PET-MAD-S 1.6 (machine-learned potential) run on Sr4Al3InSn4 (space group P3m1) finished: formation energy = -0.5 eV/atom
PET-OMat-S (machine-learned potential) run on AlN (aluminum nitride) finished: volume = 11 Å³/atom; vs experiment: volume = 10.43 Å³/atom (diffraction)
DFT-LDA run on Zr3O (space group P6322), neutral C interstitial (C_i), O-rich limit, 24-atom supercell (remark: doubtful: it includes the strain energy of another functional's geometry) finished: formation energy = -1.9 eV
DFT-LDA run on NaNbO3 (space group R3c), (11-20) surface, 10.8 Å film finished: surface energy = 1.2 J/m2
DFT (PBE) run on ordered Hf0.5Ti0.5N (space group P4/mmm), (110) face, t_film = 6.6 Å (remark: doubtful: it includes the strain energy of another functional's geometry) finished: surface energy = 1.2 J/m2
revPBE run on CoAg (space group R-3m), (11-20) face, t_film = 8.1 Å finished: net magnetic moment = 0.9 μB/atom
MACE-MPA-0+D3(BJ) (machine-learned potential) run on Si2CN4 (space group Aea2), neutral N vacancy (3-fold site), 28-atom cell, from the pure elements finished: formation energy = 4.7 eV
optB86b-vdW run on CaSb2 (calcium diantimonide) (space group P21/m), Pb-on-Sb substitution (PbSb) (6-fold site), substituted fraction x = 1/16 (remark: doubtful: it includes the strain energy of another functional's geometry) finished: substitution energy = 0.4 eV
DFT (r2SCAN) run on Au4N3F3 (space group C2), (100) face, t_film = 17.9 Å (remark: doubtful: it includes the strain energy of another functional's geometry) finished: surface energy = 0.4 J/m2
DFT (PBEsol) run on AgAl (space group P-6m2), neutral vacancy on the Al sublattice (VAl), 36-atom supercell at +0.8% (0001) epitaxial strain (remark: doubtful) finished: density of states within about 0.4 eV of the Fermi level = 0.242 states/eV per atom
PBE+D3 run on NaSbSe2 (space group R-3m), P-on-Se substitution (PSe), substituted fraction x = 1/32 finished: theoretical gap between filled and empty levels = 0.000 eV
DFT (PBEsol) run on Fe3Si (triiron silicide) (space group Fm-3m), (110) face, t_film = 3.9 Å finished: surface energy = 2.6 J/m2
DFT (PBE) run on GaAlO3 (space group R-3), Hg-on-Ga substitution (HgGa), substituted fraction x = 1/8 (remark: doubtful: a missing or small moment may come from starting with too little spin, or none) finished: net spin moment of the cell = 0.000 μB, largest spin moment on one atom = 0.000 μB
HSE06@PBE run on rutile SnO2 (space group P42/mnm), (001) surface, 6.4 Å film finished: electron affinity = 5.9 eV; vs experiment: SnO2 (rutile, P42/mnm): electron affinity = 4.5 eV (approximate, from conduction band minimum versus vacuum)
DFT (r2SCAN) run on RbKNb2O6 (space group Amm2), N substituting for O (site 4 of 4), 8.33% N (remark: doubtful) finished: theoretical widest gap near the Fermi level = 1.275 eV
PBE+D3(BJ) run on Ti2Cl3I2Br (space group Pm) finished: volume = 28 Å³/atom
DFT-LDA run on GeSb2Se4 (space group R3m), 2D slab, 1 layer thick (remark: doubtful) finished: electron affinity = 4.8 eV
SevenNet-0+D3(BJ) (machine-learned potential) run on Al2PAs (space group R3m), Ge substituting for As, under +1.2% of biaxial strain in the (0001) plane ({111} on the underlying cubic axes), 1 in 7 finished: substitution energy = 1.1 eV
DFT (PBE) run on Li4ZnCd3P4 (space group P-43m) finished: mean electron effective mass = 0.09 m_e
revPBE run on Ce2O3 (space group P-3m1), (0001) surface, 11.9 Å film (remark: doubtful: it includes the strain energy of another functional's geometry) finished: surface energy = 0.4 J/m2
DFT (PBE) run on ordered CoGe0.5Si0.5 (space group P21), (001) face, t_film = 13.6 Å finished: mean distance to the nearest neighbour = 2.312 Å, distance between the film's outermost nuclei = 12.95 Å, shortest distance between two atoms = 2.220 Å
DFT (r2SCAN) run on Cd3S2Se (space group P3m1) finished: lattice constant a = 4.219 Å, lattice constant c = 20.68 Å
HSE06@PBE run on AlBNP (space group P3m1), (11-20) face, t_film = 9.5 Å finished: electron affinity = 3.1 eV
HSE06@PBE run on ordered Ga0.75In0.25N (space group Cm), (010) face, t_film = 8.3 Å finished: ionization energy = 6.4 eV
DFT (PBEsol) run on AgCuS (space group Pnma), P substituting for S, 1 in 8 finished: substitution energy = 0.5 eV
DFT (PBEsol) run on MnTe (manganese(II) telluride) (space group P-3m1) finished: density of states within about 0.4 eV of the Fermi level = 0.454 states/eV per atom, spin polarisation near the Fermi level = 0.80 %, largest spin moment on one atom = 3.781 μB; vs experiment: MnTe (NiAs type, P63/mmc): ordered moment = 5 μB (for Mn)
PET-MAD-S 1.6+D3(BJ) (machine-learned potential) run on Cd2ZnTe3 (space group P3m1) finished: volume = 32 Å³/atom
r2SCAN+D3(BJ)-ATM run on SnPtSSe3 (space group P3m1), Sb-on-Se substitution (SbSe) (site 1 of 3), substituted fraction x = 1/12 (remark: doubtful: it includes the strain energy of another functional's geometry) finished: substitution energy = 0.6 eV
DFT (PBE) run on TiMoSi4 (space group F222) finished: volume = 14 Å³/atom
MACE-MPA-0 (machine-learned potential) run on ordered Sc0.5Al0.5N (space group P-3m1), Ga-on-Al substitution (GaAl) (site 1 of 2), substituted fraction x = 1/12 finished: substitution energy = 2.3 eV
optB88-vdW run on yuanjiangite (AuSn), neutral B interstitial (B_i), 32-atom supercell finished: density of states within about 0.4 eV of the Fermi level = 0.377 states/eV per atom
SevenNet-0 (machine-learned potential) run on CsBiF6 (space group R-3), (11-20) surface, 8.2 Å film finished: surface energy = 0.1 J/m2